Compound  Space group  Case  experiment  Functional  Remark  IP [eV]
Ga2S3  Imm2  (1 0 0) slab, 3.6 Å film  -  PBEsol+D3  -  6.07
InTe  -  two-dimensional structure  -  HSEsol  -  5.83
SnBiSbTe4  R3m  two-dimensional structure, 2 layers  -  HSE06  doubtful  5.03
wurtzite LiI  -  (10-10) slab, 7.9 Å film  LiI (Fm-3m): ionisation energy = 7.3 eV (photoemission threshold)  HSE06  -  7.33
HfSnO4  -  (010) film, about 7 Å thick ({100} on the underlying tetragonal axes), with S for the outermost O  -  PBEsol  -  6.70
SnS2  Fd-3m  (0 0 1) slab, 7.9 Å film  SnS2 (2H polytype, hexagonal layered, P-3m1): ionisation energy = 6.44 eV (single crystal, (001) face, 300 K, XPS valence band and secondary electron cut-off)  PBE  -  6.00
CdI2-type GeI2  -  two-dimensional structure, 1 layer  -  HSE06@PBE  -  6.25
GaN  -  (10-10) slab, 8.4 Å film  GaN (P63mc): ionisation energy = 7.5 eV (p-type; sum of electron affinity and band gap)  HSE06@PBE  -  6.52
AlAs  -  (1 1 0) slab, 18.2 Å film  AlAs (F-43m): ionisation energy = 6 eV  MS2  -  5.62
SnHgSe2  Cm  sheet, 4 layers  -  HSE06@PBE  -  5.78
ordered Hf0.25Zr0.75Se2  P-3m1  two-dimensional structure, 2 layers  -  HSE06@PBE  -  5.92
Cs2SeBr6  Fm-3m  (1 1 1) slab, 18.5 Å film  -  LDA  -  6.32